Simulation summary

Within HSE06 hybrid DFT, B1 YN (single point on the r2SCAN geometry) is found to have a computed minimum vertical gap between the valence and conduction bands of 1.56 eV. As measured, it has a smallest direct gap of 1.45 eV (powder, optical absorption edge).

Pb3Bi2S6 in Cmcm was studied in r2SCAN+D3, where its polycrystalline shear modulus G equals 21.3 GPa, its isotropic Young's modulus equals 56.5 GPa, its isotropic Poisson ratio ν equals 0.323, its elastic stiffness c11 equals 96.6 GPa, its elastic stiffness c12 equals 39.8 GPa and its elastic stiffness c13 equals 30.2 GPa.

Within HSE06 hybrid DFT, LaOBr in P4/nmm is found to have a computed E_gap of 5.49 eV. As measured, it has an optical gap of 5.35 eV (powder, diffuse reflectance edge).

Within r2SCAN meta-GGA, Hf3Si2 in P4/mbm is found to have a V/N of 18.0 Å3/atom.

Within vdW-DF3-opt2, Reuss's bound, as under hydrostatic pressure, K₂Ca(CO₃)₂ in R-3m, No. 166 is found to have a bulk modulus B of 48 GPa. Experimentally, it has a bulk modulus of 48.8 GPa (single crystal, 298 K, single-crystal synchrotron XRD in helium to 6 GPa).

Ce₃Ga₃Ge₂O₁₀S₃ in P-62c, No. 190 was studied in revPBE, where its E_form equals -1.97 eV/atom.

Within r2SCAN meta-GGA, K4Ge(P2S6)2 in C2/c is found to have an atomization energy per atom of 3.46 eV/atom.

Within revTPSS, FeI₂ in P-3m1, No. 164 is found to have a computed E_gap of 0.73 eV.

Within revTPSS, TaCl₃ in C2/m, No. 12 is found to have a unit cell dimension a of 6.196 Å, a cell length b of 9.831 Å, a unit-cell parameter c of 7.892 Å and an interaxial angle β of 103.13 °.

Within r2SCANh, AgAsSe2 in R-3m (on the r2SCAN structure) is found to have a computed minimum vertical gap between the valence and conduction bands of 1.30 eV. Experimentally, AgAsSe2 (rocksalt (B1), Fm-3m) has a band gap of 0.9 eV.

Within DFT (PBE), Bi2O2Se in I4/mmm (remark: of the electrons alone, at long wavelengths) is found to have a refractive index n of 3.56 and a n_max − n_min of 0.502.

Within revPBE+D3, scheelite LiYF₄ (remark: the highest of several in any direction) is found to have a LO phonon frequency at Γ of 566 cm⁻¹.

Within r2SCAN meta-GGA, NaCl (after r2SCAN+rVV10 structural relaxation) (remark: of the electrons alone, at long wavelengths) is found to have a refractive index n of 1.56 and a n_max − n_min of 0.000. When NaCl (Fm-3m) is measured, the refractive index is 1.544 (rocksalt, white light).

L12 FePt3 in Pm-3m was studied in r2SCAN meta-GGA (remark: in its own antiferromagnetic order), where its magnetic moment per atom equals 0.00 μB per atom. Experiment gives Fe0.25Pt0.75 (alloy, Fm-3m) a saturation moment per atom of 0.94 μB (4.2 K, magnetization).

Within r2SCAN0, HoPt₂ in Fd-3m, No. 227 is found to have a unit cell dimension a of 7.572 Å. As measured, it has a = 7.586 Å (diffraction).

Ba₃P₃O₁₀Cl in Pca2₁, No. 29 was studied in MS2, where its V/N equals 16.7 Å3/atom. When it is measured, the volume is 16.64 Å³/atom (293 K, diffraction).

Co3Al2Si3O12 in Ia-3d was studied in vdW-DF3-opt2 (remark: in its own antiferromagnetic order), where its magnetic moment per atom equals 0.00 μB per atom.

double perovskite Cs₂NaFeCl₆ in Fm-3m, No. 225 (using the Hubbard-U-corrected r2SCAN-rVV10 structure) was studied in PBE0, where its computed minimum vertical gap between the valence and conduction bands equals 3.87 eV. As measured, it has a band gap of 2.07 eV.

Cs₂AgBiBr₆ double perovskite was studied in r2SCAN+D3 (remark: the highest polar mode's), where its long-wavelength transverse optical (TO) phonon frequency equals 146 cm⁻¹.

alpha-CaF₂ (single point on the r2SCAN geometry) was studied in r2SCAN with independent particles and r2SCAN's gap, where its high-frequency relative permittivity equals 2.24. Experimentally, it has an electronic permittivity of 2.045 (fluorite).

Tl₄CdI₆ in P4/mnc, No. 128 was studied in PBE+D3, where its computed minimum vertical gap between the valence and conduction bands equals 1.99 eV. In experiments on it, the band gap is 2.8 eV.

tetragonal PbTiO3 in P4mm was studied in r2SCAN+D4, where its V/N equals 12.9 Å3/atom. In experiments on PbTiO3 (P4mm), the volume is 12.63 Å³/atom (diffraction).

zinc-blende GaSb in F-43m was studied in r2SCAN+D3, where its long-wavelength transverse optical (TO) phonon frequency equals 228 cm⁻¹. Experiment gives it a zone-centre TO phonon of 230 cm⁻¹ (300 K).

Within BLYP, Sc₃CrO₆ in R-3, No. 148 (remark: without LO-TO splitting) is found to have a top zone-centre optical mode of 648 cm⁻¹.

Within HSE06+D3, scheelite-type CaMoO4 in I41/a is found to have a unit cell dimension a of 5.181 Å and a unit-cell parameter c of 11.296 Å. Experimentally, it has a = 5.225, c = 11.432 Å (powellite, synthetic, annealed at 1000 C).

Within r2SCAN0, NaLuS₂ in R-3m, No. 166 is found to have a computed E_gap of 4.24 eV.

Within rev-vdW-DF2, KNb₃O₈ in Cmcm, No. 63 is found to have an E_form of -2.77 eV/atom.

Within HSE06+D3, LaCuOTe in P4/nmm, No. 129 is found to have a computed E_gap of 2.11 eV. Measurements on it find a band gap of 2.4 eV (powder, optical measurement).

chalcopyrite CuGaSe₂ was studied in revTPSS, where its bulk modulus B equals 67 GPa. Experiment gives it a bulk modulus of 71 GPa (chalcopyrite).

Within DFT-LDA, CaB₆ in Pm-3m, No. 221 is found to have a unit cell dimension a of 4.088 Å. Experiment gives it a = 4.152 Å.

Nd2Zr2O7 in Fd-3m was studied in r2SCAN+D4, where its longitudinal velocity of sound equals 6.93 km/s, its transverse sound velocity equals 3.88 km/s and its θD equals 535 K. In experiments on it, the Debye temperature is 514 K (pyrochlore, powder, calorimetric, heat capacity).

Within G0W0 from PBE, beta-SrCN2 in R-3m (on the r2SCAN structure) is found to have a computed minimum vertical gap between the valence and conduction bands of 6.25 eV.